DFT results

compound  space group  system  functional  remark  result  lab value
rhombohedral As4 O7  R-3m, no. 166  -  r2SCAN+D4  -  volume 15.3 Å³/atom  -
hexagonal Pt1 Sb1 Sr1  P-6m2, no. 187  -  r²SCAN  -  smallest eigenvalue of the plasma frequency tensor 2.85 eV; total solar absorptance of a smooth, flat surface 51 %; plasmonic figure of merit −ε′/ε″ at 633 nm 0.42; R at 633 nm 50 %; luminous transmittance in daylight (10 nm film) 59 %; reflectivity difference ΔR between polarisations at λ = 633 nm 41 points  -
trigonal Al2 Li6 Sn1  P-3m1, no. 164  -  r²SCAN  -  total solar absorptance of a smooth, flat surface 48 %; plasmonic figure of merit −ε′/ε″ at 800 nm 0.07; R at 800 nm 48 %; luminous transmittance in daylight (10 nm film) 29 %; reflectivity difference ΔR between polarisations at λ = 800 nm 26 points; principal plasma energy ratio ħω_p,mid/ħω_p,max 1  -
tetragonal Ba2 Zn1  I4/mmm, no. 139  -  r2SCAN+rVV10  -  D_calc 4.44 g/cc; energy above the lowest-energy combination of other phases -17 meV per atom; cohesive energy per atom 2.19 eV atom⁻¹; density of states at the Fermi level 1.07 per eV per atom  -
rhombohedral sodium iodate (NaIO3)  R3c, no. 161  -  r²SCAN  without LO-TO splitting  top zone-centre optical mode 791 cm⁻¹  -
orthorhombic Pt1 Sr2  Pnma, no. 62  -  r²SCAN  -  total solar absorptance of a smooth, flat surface 45 %; plasmonic figure of merit −ε′/ε″ at 633 nm 0.68; R at 633 nm 61 %; luminous transmittance in daylight (10 nm film) 49 %; reflectivity difference ΔR between polarisations at λ = 633 nm 3 points; average interband ε_2 from 800 to 2500 nm 31.6  -
rhombohedral Ba3 Na1 O6 Sb1  R-3c, no. 167  element: Sb  a learned potential, harmonic, on a structure that the potential relaxed and DFT didn't  -  frequency of the softest zone-centre optic mode with a machine-learning interatomic potential (negative when imaginary) 84 cm⁻¹; MLIP highest zone-center phonon frequency without the non-analytical correction 623 cm⁻¹; lowest phonon frequency at cell-doubling wavevectors from a machine-learning potential (negative if imaginary) 62 cm⁻¹; largest imaginary phonon frequency from a machine-learning potential (given as negative, 0 if none) 0 cm⁻¹; highest phonon wavenumber calculated with a machine-learning force field 635 cm⁻¹; ⟨ω_ph⟩ (ML potential) 278 cm⁻¹  -
orthorhombic Ag1 Se1 Tl1  Pnma, no. 62  -  r²SCAN  -  D_calc 8.74 g/cc; energy above the lowest-energy combination of other phases -9 meV per atom; cohesive energy per atom 2.81 eV atom⁻¹  density 8.93 g/cm³ (TiNiSi type, X-ray diffraction)
MgBe2Ta2N4  R-3m  -  an independent-particle absorption spectrum (r2SCAN+rVV10, shifted to HSE06's gap)  -  optical birefringence at 589 nm 0.671; refractive index at a wavelength of 589 nm 3.46; calculated absorption onset relative to the band gap 0.35 eV  -
hexagonal Mo2 S1 Se3  P-6m2, no. 187  -  r2SCAN+rVV10  -  D_calc 5.81 g/cc; energy above the lowest-energy combination of other phases 27 meV per atom; cohesive energy per atom 4.65 eV atom⁻¹  -
tetragonal Ga3 Mg1 Sr1  I-4m2, no. 119  -  r²SCAN  -  net magnetic moment μ 0.00 Bohr magnetons per atom  -
trigonal Cs1 Mo1 O4 Rb1  P3m1, no. 156  -  r²SCAN  -  D_calc 4.04 g/cc; energy above the lowest-energy combination of other phases 9 meV per atom; cohesive energy per atom 4.91 eV atom⁻¹  -
orthorhombic Nb1 Sn1 Ta1  Pnma, no. 62  -  r²SCAN  -  volume 19.0 Å³/atom  -
orthorhombic As2 Na2 Si1  Ibam, no. 72  -  r2SCAN+rVV10  -  volume 23.5 Å³/atom  -
hexagonal Al1 Be1 Si2 Th2  P-6m2, no. 187  -  r²SCAN  -  volume 20.5 Å³/atom  -
orthorhombic Ca1 Na1 Sb1  Pnma, no. 62  -  r²SCAN  -  D_calc 3.24 g/cc; energy above the lowest-energy combination of other phases 35 meV per atom; cohesive energy per atom 2.83 eV atom⁻¹  -
scheelite-type PbThV2O8  I-4, no. 82  -  r²SCAN  -  volume 13.3 Å³/atom  -
rhombohedral Al2 K2 O7 Sb2  R-3m, no. 166  -  GGA-PBEsol  -  volume 17.9 Å³/atom  Al2 K2 O7 Sb2 (P-3m1): volume 17.00 Å³/atom (293 K, diffraction)
orthorhombic Cr1 Se3 Tb1  Pnma, no. 62  -  r²SCAN  -  largest principal effective mass of holes 1.61 m0; VB1–VB2 splitting at the VBM 0.47 eV; closest approach in energy of the next band to the lowest conduction band in the vicinity of the CBM 0.21 eV; minimum VB1–VB2 splitting over states near the VBM 0.21 eV; energy of the lowest opposite-spin conduction state above the conduction band minimum 0.00 eV; energy separation between the VBM and the opposite-spin valence band edge 0.00 eV  -
orthorhombic K1 La1 O4 Ra2  Cmmm, no. 65  -  G0W0@r2SCAN  -  smallest direct quasiparticle gap from G0W0 on top of r2SCAN 4.45 eV; E_g,dir − E_g (G0W0 on r2SCAN) 0.12 eV  -
hexagonal Cl1 Po1 Sb1  P63mc, no. 186  -  HSE06+D3  -  volume 30.1 Å³/atom  -
monoclinic Cl2 Se3 Tl2  P2, no. 3  -  r2SCAN+rVV10  -  formation energy from the elements -0.65 eV atom⁻¹  -
orthorhombic C2 N4 Sr1 Zn1  Cmcm, no. 63  -  HSE  -  calculated band gap 4.35 eV  -
ZnPtF6  R-3  -  r²SCAN  -  calculated band gap 2.71 eV  -